DFT results

According to HISS, silver substituting for platinum (AgPt) in Au$_{2}$PtZn in I$\bar{4}$m2, tetragonal (1 in 8) has a N(E) within ~0.4 eV of E$_{F}$ of 0.197 states/eV per atom.
At the OFR2 level, chlorine substituting for carbon (ClC) in alpha-tantalum hemicarbide (25% Cl) shows a N(E) within ~0.4 eV of E$_{F}$ of 0.474 states/eV per atom.
At the r2SCAN level, the AuI$_{7}$Pb$_{2}$(100) surface in P$\bar{1}$, triclinic (17.3 Å film) shows a conduction band minimum below the vacuum level of 5.04 eV.
At the PBEsol level, Mg2ZrAu2Ga2 in C2/m shows a volume of 18.5 Å³ per atom.
According to HSEsol, the MgMnP(100) surface in P4/nmm, tetragonal (3.7 Å film) has a magnetic moment per atom of 1.33 μB/atom.
According to PET-MAD-S 1.6 (machine-learned potential), the (101) surface of Ta5Mo4Pt in P4/mmm (6.3 Å film) has a surface energy γ of 3.24 J m⁻².
According to r2SCAN, a neutral niobium vacancy defect (VNb) (site 7 of 7) in Nb$_{13}$W$_{3}$ in Amm2, orthorhombic (32-atom cell) has a N(E) within ~0.4 eV of E$_{F}$ of 1.083 states/eV per atom.
According to PBEsol, the BaIn$_{3}$Zn(100) surface in I4mm, tetragonal (4.7 Å film) has a N(E) within ~0.2 eV of E$_{F}$ of 0.580 states/eV per atom.
In experiments on As2EuRu2 (I4/mmm), the saturation moment per atom is 1.352 μB (polycrystal, 2 K, SQUID magnetometry in 10 kOe). At the PBEsol level, As$_{2}$EuRu$_{2}$ in I4/mmm, tetragonal shows a magnetic moment per atom of 1.37 μB/atom.
At the MS0 level, Al$_{2}$GaN$_{2}$P in P3m1, trigonal shows a N(E) within ~0.4 eV of E$_{F}$ of 0.035 states/eV per atom.
According to r2SCAN, tantalum substituting for yttrium (TaY) in Al$_{3}$Si$_{2}$Y$_{2}$ in C2/m, monoclinic (1 in 8) has a unit-cell parameter a of 10.01 Å, a unit cell dimension b of 3.997 Å, a c-axis lattice parameter of 6.566 Å, a mean dopant–neighbour distance over the 11 closest atoms of 2.934 Å and an atomic volume change ΔΩ/Ω$_{0}$ of -3.050 %.
At the r2SCAN level, Fe substituting for Co in Cu2CoSiO5 in C2/m (1 in 4) shows a substitutional energy of -0.42 eV.
At the HSE06 level, a neutral silicon vacancy defect (VSi) (site 1 of 7) in Ge$_{2}$Si$_{7}$Sn$_{5}$ in Cm, monoclinic (42-atom cell, from the pure elements) (remark: doubtful: it includes the strain energy of another functional's geometry) shows a defect formation enthalpy ΔH$_{f}$ of 2.12 eV.
At the MACE-MPA-0 (machine-learned potential) level, strontium substituting for lanthanum (SrLa) in CaCu$_{3}$La$_{2}$ in P4/mmm, tetragonal (1 in 8) shows a substitutional energy of 0.37 eV.
At the r2SCAN level, the (11-20) surface of CaYPt4Sn2 in P-6m2 (11.3 Å film) shows a ⟨d$_{NN}$⟩ of 2.749 Å, a height difference between the highest and lowest nuclei in the film of 9.280 Å and a smallest interatomic separation of 2.642 Å.
According to r2SCAN, the (110) surface of SrSn2Se3 in Pmc21 (11.3 Å film) has a conduction band minimum below the vacuum level of 3.22 eV.